First-principles data

DFT (PBEsol) predicts that SrCdO₂ (P4/mmm) has a volume of 14.9 Å³ per atom. PET-MAD-S 1.6 (machine-learned potential) gives Pt₃Pb₂TeS (R3m) (+1.5% biaxial strain in the (0001) plane) a volume of 24.3 Å³ per atom. rVV10 gives a freestanding sheet of tin dioxide (SnO₂) an electron affinity of 5.83 eV. AM05 gives Ge3Si5 (Pmm2) (+3% biaxial strain in the (001) plane) a lowest zone-centre optic mode frequency (negative when imaginary) of 81.57 cm⁻¹. r2SCAN+D3(BJ) gives Hg2ClI (I4mm) (+3% uniaxial strain along [110], other dimensions held) an E_strained − E_unstrained of 2.314 meV/atom and a uniaxial stress (+ tensile, − compressive) of 0.801 GPa. HSE06@PBE gives SnCP2H5I3 (Amm2) a calculated energy band gap of 1.64 eV. PET-OMat-S (machine-learned potential) gives Na₃BiO₄ (I4̄2m) an elastic modulus C44 of 24.93 GPa, a Hill-averaged Poisson ratio of 0.326, a v_L (polycrystal) of 3.930 km s⁻¹, a transverse acoustic velocity v_T in polycrystalline form of 1.996 km s⁻¹ and a Θ_D (elastic) of 255.2 K. DFT-LDA predicts that NaCrTe₂ (R3̄m) has a magnetic moment per atom of 0.75 μB per atom. In experiments on NaCrTe2 (P-3m1), the saturation moment per atom is 0.65 μB (single crystal, in a saturating field, 2 K, SQUID magnetometry). vdW-DF2 gives PdNb₂S₃Se₃ (Cm) (-1.6% uniaxial strain along [010]) a volume of 23.3 Å³ per atom. PW91 predicts that B1 barium sulfide (remark: without LO-TO splitting) has a top zone-centre optical mode of 139 cm⁻¹. In the lab, it shows a highest zone-centre phonon of 150 cm⁻¹ (infrared reflection TO mode). GLLB-SC predicts that SnSi₂O₆ (C2) (+1.6% biaxial strain in the (001) plane) has a calculated lowest direct bandgap of 6.592 eV. PET-OMAD-S (machine-learned potential) predicts that stannite copper zinc germanium sulfide (I4̄2m) has a volume of 18.2 Å³ per atom. DFT-LDA gives InAl₅N₆ (Cm) (remark: doubtful: it includes the strain energy of another functional's geometry) a ΔE_f of -1.40 eV atom⁻¹. EAM (force field) predicts that CoNi₆Cu (P4/mmm) (remark: without LO-TO splitting) has a top zone-centre optical mode of 315 cm⁻¹. mBJ predicts that Li₂BiGaO₄ (P3̄m1) has an electron band mass of 0.43 m_e. GW (G0W0@PBE) gives CuAu-ordered InGaP2 (P-4m2) (-2% biaxial strain in the (001) plane) a calculated lowest direct bandgap of 1.442 eV. Experiment gives unstrained Ga0.5In0.5P (alloy, F-43m) a band gap of 1.9 eV (298 K, direct, random alloy (disordered Ga/In)).